Computed values

Sr3Ti2SnO9 [P-3m1] / evGW@r2SCAN / calculated band gap 5.38 eV
TiVTaC3 [Imm2] / HSEsol / calculated band gap 0.00 eV
TaMoVCrC2 [P4mm] / HSEsol / calculated band gap 0.00 eV
ordered GaP0.8Sb0.2 [Imm2], (100) in-plane biaxial strain of +1%, no out-of-plane cell relaxation / hybrid DFT (HSE06) / calculated band gap 1.29 eV
Ti2NbSi2 [P4/mbm], +3% strain along [110], no Poisson relaxation / HSE12s+SOC / calculated band gap 0.00 eV
fluorite-type stannic oxide / HISS / calculated band gap 2.82 eV; vs measured: SnO2 (phase not stated): band gap 3.5 eV (approximate value, undoped n-type)
La2SH4 [R-3m] / hybrid DFT (HSE06) / calculated band gap 2.82 eV
Ba2ZrTiO6 [Fm-3m], +0.75% axial strain in the [111] direction / r2SCAN0+SOC / calculated band gap 4.89 eV; vs measured: unstrained Ba2ZrTiO6 (alloy, Pm-3m): band gap 3.3 eV (diffuse reflectance)
LaCuGa [C2/m] / hybrid DFT (HSE06) / calculated band gap 0.00 eV
CaLaPtCu [P3m1] / DFT (LDA) / calculated band gap 0.00 eV
Cs2SeF2Cl4 [I4/mmm], +2.25% uniaxial strain along [110] / DFT (LDA) / calculated band gap 2.09 eV
Ba2YAsO6 [Fm-3m] / evGW0@r2SCAN / calculated band gap 6.15 eV
Mo2Si3C5 [R3m], -1.5% axial strain in the [0001] direction / HISS / calculated band gap 0.00 eV
MgLu2SiO6 [I4/m] / DD-r2SCANH / calculated band gap 6.55 eV
SrAl4O7 (strontium dialuminate) [C2/c], -1% axial strain in the [010] direction / DD-r2SCANH / calculated band gap 7.81 eV; vs measured: SrAl4O7 (C2/c): optical gap 5.11 eV (powder, doped with 15% Dy3+, combustion synthesis, UV absorption)
Nb3WMo4 [P4/mmm] / HISS / calculated band gap 0.00 eV
Ag6Zn [C2/m] / DFT-PBEsol / calculated band gap 0.00 eV
Na2Ga2S2TeSe [Pm] / hybrid DFT (HSE06) / calculated band gap 1.11 eV
CdThBr6 [C2/m] / DD-RSH-CAM / calculated band gap 5.25 eV
InAl5N4As2 [R3] / HSE12 / calculated band gap 1.72 eV
Sr2TaNbF14 [Pm], (001)-plane biaxial strain: -1.5% / DFT-PBEsol / calculated band gap 4.91 eV
Ca2IrRhN2 [Pmmm] / hybrid DFT (HSE06) / calculated band gap 0.00 eV
ZrCr2Mn [F-43m], keeping the TiCr2Mn lattice / AM05 / calculated band gap 0.00 eV
Cs2HgClBr3 [Immm], (100)-plane biaxial strain: -1% / hybrid DFT (HSE06) / calculated band gap 2.17 eV